Calculated properties

[SevenNet-0 (machine-learned potential)] tetragonal Li3SbO4 (space group I4/mmm) (remark: without LO-TO splitting): highest zone-center phonon frequency = 648 cm⁻¹
[GGA-PBEsol] rhombohedral FeCaSb2O6 (space group R3), on the lattice of CaFeBi2O6: net magnetic moment = 0.40 μB per atom
[r2SCAN meta-GGA] monoclinic Ni4PtCo (space group C2/m): net magnetic moment = 0.88 μB per atom
[r2SCAN meta-GGA] cubic TiYF6 (space group Fm-3m): net magnetic moment = 0.12 μB per atom
[TM] Hf3PtSe8 (space group P1), -3% biaxial strain in the (001) plane, other dimensions held: calculated smallest direct gap = 0.438 eV
[r2SCAN meta-GGA] orthorhombic Ni6TiHf4Mg (space group Imm2): longest distance from Ni to its first shell of neighbours = 3.212 Å
[GGA-PBEsol] tetragonal SnCa6SiO2 (space group P4/mmm) (remark: without LO-TO splitting): highest zone-center phonon frequency = 364 cm⁻¹
[GGA-PBEsol] tetragonal VSi2 (space group I4/mmm): volume = 12.5 Å³ per atom [experiment: VSi2 (P6422): volume = 12.82 Å³/atom (diffraction)]
[DD-r²SCANH] Al4GaP5 (space group I-4), on the lattice of Al4GaAs5: calculated band gap = 2.63 eV
[DFT-LDA] TiPt2S2Se4 (space group P3m1), at 0.5 GPa: density of states within about 0.2 eV of the Fermi level = 0.301 states/eV per atom
[PET-OMAD-S (machine-learned potential)] hexagonal Al4LiNa3C4 (space group P-6m2): lowest optical phonon at the zone centre (negative if imaginary) = -152.4 cm⁻¹
[SevenNet-0 (machine-learned potential)] monoclinic Ga2Li2Se3Te (space group C2): shear modulus (Hill average) = 11.83 GPa, Young's modulus (Hill average) = 31.32 GPa, Poisson's ratio (Hill average) = 0.323, longitudinal speed of sound in a polycrystal = 3.289 km/s, transverse speed of sound in a polycrystal = 1.680 km/s, elastic Debye temperature = 190.1 K
[r2SCAN meta-GGA] MnPt2Sb (space group Fm-3m): volume = 17.0 Å³ per atom
[GGA-PBEsol] AlB2-type CrB2: net magnetic moment = 0.22 μB per atom
[r2SCAN meta-GGA] rhombohedral Al3Ni2CoRu2 (space group R3m): formation energy = -0.51 eV per atom
[TASK] hexagonal BI3 (space group P6_3/m) (remark: doubtful): mean electron effective mass = 2.81 electron masses
[GGA-PBEsol] orthorhombic LaBaNO (space group Pca2_1): volume = 22.9 Å³ per atom
[HSE06 hybrid DFT] tetragonal Rh3MnHf4 (space group P4/mmm): calculated band gap = 0.00 eV
[r²SCAN+D3(BJ)] trigonal Ca6SO2Cl6 (space group P-31m): volume = 22.4 Å³ per atom
[WC] hexagonal Al4Pt6CaSr (space group P6/mmm) (remark: doubtful): density of states within about 0.4 eV of the Fermi level = 0.267 states/eV per atom
[PET-OMAD-S (machine-learned potential)] Ag2Sn3 (space group P63/mmc): volume = 23.7 Å³ per atom
[TM] hexagonal VSe (space group P6_3/mmc) (remark: not the ground state): net magnetic moment = 1.38 μB per atom
[PBEsol+D3(BJ)] orthorhombic GeO2 (space group Ama2): calculated smallest direct gap = 3.651 eV [experiment: GeO2 (rutile, P42/mnm): optical gap = 5.35 eV (direct-allowed transition)]
[DFT-LDA] orthorhombic Zr4As3O (space group Cmmm): density of states within about 0.2 eV of the Fermi level = 0.472 states/eV per atom
[r²SCAN+D3(BJ)] orthorhombic C6H15Cl3CuN2O (space group Pna2_1), at 1 GPa (remark: without LO-TO splitting): highest zone-center phonon frequency = 3401 cm⁻¹
[MS-B86bl] monoclinic ordered Si2Se2.5S0.5 (space group C2/m): density of states within about 0.2 eV of the Fermi level = 0.237 states/eV per atom
[r²SCAN+D3(BJ)] triclinic C4H5IN2O (space group P-1), -3% biaxial strain in the (010) plane: hole mass (harmonic mean over directions) = 3.024 m_e, energy relative to the unstrained cell = 2.010 meV/atom, mean in-plane stress, positive in tension = -0.978 GPa
[evGW0@r²SCAN] CdHfF6 (space group R-3), at 6 GPa: calculated smallest direct gap = 10.00 eV
[r2SCAN meta-GGA] rhombohedral Mo3NbZr2 (space group R-3m): elastic constant C33 = 268.0 GPa, elastic constant C44 = 52.93 GPa, Poisson's ratio (Hill average) = 0.353, longitudinal speed of sound in a polycrystal = 5.596 km/s, transverse speed of sound in a polycrystal = 2.670 km/s, elastic Debye temperature = 336.8 K
[r2SCAN meta-GGA] hexagonal Sn2Ta6As (space group P-62m): density of states within about 0.2 eV of the Fermi level = 0.775 states/eV per atom
[EAM (force field)] tetragonal Cu2Pt3Mo (space group P4/mmm), +1% biaxial strain in the (001) plane: volume = 13.8 Å³ per atom
[r²SCAN+D3(BJ)] InGa2S3 (space group C2/m): formation energy = -0.73 eV per atom